{"compound": "LuAuOS", "space_group": "Cmme", "method": "SevenNet-0 (machine-learned potential)", "remark": "without LO-TO splitting", "highest phonon wavenumber at q = 0 (without LO–TO splitting) [1/cm]": 498}
{"compound": "lanthanum nitride", "space_group": "P6_3/mmc", "experiment": "LaN (Fm-3m): volume = 18.62 Å³/atom (diffraction)", "method": "DFT-HSE06", "average volume per atom [Å3/atom]": 21}